First-principles data

We ran PBE+D3 on Cs₂AuInBr₆ (cesium gold indium bromide) (Fm3̄m) and found that its cell volume per atom is 34.5 Å³ per atom.
Experiment gives InBi (P4/nmm) a volume of 29.88 Å³/atom (diffraction). We ran DFT-PBEsol on InBi (F-43m) and found that its cell volume per atom is 38.0 Å³ per atom.